DFT results

Crystal  Symmetry  System  Theory  Remark  Volume [Å³/atom]  experimental value
InIr2Ta  Fm-3m, cubic  -  HSE  -  16  -
GeMg2N4Sn  Pmn21, orthorhombic  -1.5% [100] uniaxial strain  r²SCAN  -  13  -
O4SiSn  I-4, tetragonal  under biaxial strain of +4.5% in the (001) plane  rigid-ion Morse (force field)  doubtful: it relaxed to a cell whose proportions differ from the given one's by over 8%  23  -
InGeO3  P-31m  -  DFT-LDA  -  14  -
thortveitite-type Ge2O7Sc2  C2/m, monoclinic  under biaxial strain of -3% in the (100) plane  r²SCAN  -  12  -
La6In2NO  Fm-3m  -  r²SCAN  -  27  -
CdTe  R3m  -  vdW-DF-cx  -  35  CdTe (F-43m): volume = 34.01 Å³/atom (diffraction)
Al3AsBP3  Pmm2, orthorhombic  under biaxial strain of -0.75% in the (001) plane  GFN1-xTB (tight binding)  -  19  -
FeNbV2  P4/mmm, tetragonal  -  r²SCAN  doubtful  14  -
Br5Cs4Tl  I4, tetragonal  -  r²SCAN  -  47  -
NiPdTi2  P4mm, tetragonal  -  EAM (force field)  doubtful: it relaxed to a cell whose proportions differ from the given one's by over 8%  16  -
LaMnSi  P4/nmm  -  r²SCAN+D3(BJ)  -  21  -
CsLaTe2  R3m  -  MACE-MPA-0 (machine-learned potential)  -  45  -
C4Ge3Si  Pm, monoclinic  -  HSE  -  12  -
Si8TiW3  Pmmm, orthorhombic  -  GGA-PBEsol  -  13  -
Ba6HfO8  Fm-3m  -  GGA-PBEsol  -  20  -
Li2P2RbSc  P-3m1, trigonal  -  GGA-PBEsol  -  20  -
GeMgO3  Pmma, orthorhombic  -  r²SCAN+D3(BJ)  -  11  GeMgO3 (C2/c): volume = 10.88 Å³/atom (293 K, diffraction)
Cd2Hf3Ru  P4/mmm, tetragonal  -  r²SCAN+D3(BJ)  -  19  -
Ca2Cu4S3Se  Cm, monoclinic  -  r²SCAN+rVV10  -  17  -
Al5Nb  R-3c, rhombohedral  -  PET-OMAD-S (machine-learned potential)  -  16  -
Si3Sn  Cm, monoclinic  under biaxial strain of +3% in the (001) plane  r²SCAN-L  -  24  -
Hg3Te4Zn  Amm2, orthorhombic  -  r²SCAN  -  36  -
BeCd2Te6Zn3  P3m1, trigonal  -  HSE  -  30  -
AlAs2In2N  I-4m2, tetragonal  under biaxial strain of -0.5% in the (001) plane  PET-OMat-S (machine-learned potential)  -  22  -
HfTa3CN3  Pm-3m  -  DFT-LDA  -  11  -
NNbS  Immm, orthorhombic  -  r²SCAN  -  14  -
B3V2  Cmcm, orthorhombic  +1% [100] uniaxial strain  r²SCAN  -  8  unstrained B3V2 (Cmcm): volume = 8.41 Å³/atom (diffraction)
Al3Ir  P-3m1, trigonal  -  vdW-DF-cx  -  15  -
AuBa2Sb  Fm-3m, cubic  under biaxial strain of +3% in the (001) plane  PET-OMat-S+D3(BJ) (machine-learned potential)  -  36  -
Br4Cl2InRbSn  C2, monoclinic  -  WC  -  37  -
PdPt3  Pm-3m, cubic  -  PET-OMat-S (machine-learned potential)  -  15  -